* (0001)-oriented IrKO2 surface (R-3m, #166): r²SCAN (remark: may be polar) surface energy 1.8 J m-2
* TeO2 (Fdd2, #43): HSE06 calculated energy band gap 4.5 eV; vs observed: TeO2 (amorphous): optical gap 3.79 eV (bulk glass)
* Li18ZnNi3Mn4C8O24F18 (P-1, #2): HSE06 calculated energy band gap 3.9 eV
* Nb2CaO4 (Pbcm, #57): an independent-particle absorption spectrum (r²SCAN, shifted to HSE06's gap) calculated absorption onset offset E_onset − E_g 0.21 eV, birefringence Δn at 589 nm 1.278, index of refraction at 589 nm 3.09
* SbSi3Te6 (P-31m): HSE06+D3 calculated E_g (direct) 1.21 eV, calculated density 5.37 g/cm³, decomposition energy (negative if stable) 16 meV/atom
* Co2CaO4 (P21/m, #11): r²SCAN cell volume per atom 11 A^3/atom
* Zn10Si9As4P12Te4 (I-4): r²SCANh optical dielectric constant 9.40, lowest Γ-point optical vibrational wavenumber 70 cm-1, wavenumber of the highest vibrational mode at the Brillouin zone center with TO–LO splitting 492 cm-1
* V6PtBa10O24 (P-3, #147), temperature: 300: Boltzmann equation in PET-MAD, on a structure that the potential relaxed and DFT didn't mean relative phonon linewidth at 300 K (BTE, machine-learning potential) 11.04 %
* Mg6HfV2O10 (P21/m), temperature: 300: Boltzmann equation in r²SCAN mean fractional phonon linewidth at T = 300 K from r²SCAN Boltzmann transport calculations 0.97 %, off-diagonal share of the lattice thermal conductivity at 300 K from r2SCAN Boltzmann transport 11.03 %
* (10-13)-oriented YO2F surface (P-6m2, #187): r²SCAN+rVV10 (remark: perhaps lowered by a distortion) surface energy 0.1 J m-2
* BaSr2TiO5 (P4/ncc): r²SCAN shear modulus 49 GPa, E 121 GPa
* AgCuZnAlSe4 (I-4): r²SCAN+rVV10 polarization contrast in reflectance at 1064 nm 22 points
* MoVTe2Cl6O3F7 (Pm, #6): r²SCAN+rVV10 decomposition energy (negative if stable) 29 meV/atom
* CdTlAsSe3 (Pmn21, #31): r²SCAN ΔH_f -0.4 eV atom⁻¹
* NbCuO3 (R3c, #161): r²SCAN cell volume per atom 11 A^3/atom; vs observed: NbCuO3 (C2/m): volume 13.54 Å³/atom (diffraction)
* chalcopyrite GaAgTe2, temperature: 300: Boltzmann equation in PET-MAD, on a structure that the potential relaxed and DFT didn't average phonon thermal conductivity at 300 K from Boltzmann transport with an ML potential 2.39 W/mK, maximum directional lattice thermal conductivity κ_lat at T = 300 K (BTE with MLIP force constants) 2.42 W/mK, smallest eigenvalue of κ_lat (ML potential, phonon BTE, T = 300 K) 2.33 W/mK, highest-to-lowest directional ratio of lattice thermal conductivity κ_l at 300 K obtained by solving the BTE with a machine learning potential (MLP) 1.04, MLIP-BTE average κ_lat at 300 K with no isotope scattering 2.41 W/mK, mean relative phonon linewidth at 300 K (BTE, machine-learning potential) 2.21 %; vs observed: thermal conductivity 1 W/(m K) (chalcopyrite, 300 K)
* SnInThSb (P21/m, #11): r²SCAN calculated density 8.47 g/cm³, decomposition energy (negative if stable) 42 meV/atom, cohesive energy of the solid 4.09 eV atom⁻¹, N(E_F) 0.15 per eV per atom
* Mn3MgLi2GeAs2 (P4/nmm, #129): r²SCAN net magnetic moment μ 0.0 μB/atom
* ordered Hf0.75Zr0.25N (Pm-3m, #221): r²SCAN, from the Fermi surface mean plasma energy ħω_p 9.03 eV
* Al3ZnRh4 (Im-3m, #229), spin-orbit: if heavy: r²SCAN r2SCAN square-wire resistivity ρ (w = 8 nm, T = 300 K, any SOC correction included) 32.7 μΩ-cm, charge-carrier thermal conductivity κ_e (300 K) 194 W/mK
* IrSi3As3 (Cm, #8): r²SCAN, harmonic r2SCAN-calculated lowest optical vibrational frequency at Γ (minus sign for imaginary modes) 151 cm-1, frequency of the top phonon branch at Γ at the r2SCAN level, ignoring LO-TO splitting 471 cm-1, r2SCAN frequency of the softest cell-doubling mode (imaginary shown as negative) 87 cm-1, softest unstable phonon frequency calculated with the r2SCAN functional (negative, or 0 if there is none) 0 cm-1, upper limit of the r2SCAN phonon spectrum 480 cm-1, average phonon frequency ⟨ω⟩ calculated with r2SCAN 258 cm-1
* TiSeS (F-43m, #216): r²SCAN+rVV10 calculated energy band gap 0.0 eV
* Mg2TlSbO6 (R-3, #148): HSE06 calculated E_g (direct) 3.19 eV
* AlLaTeO6 (P-6c2, #188): HSE06 calculated E_g (direct) 5.72 eV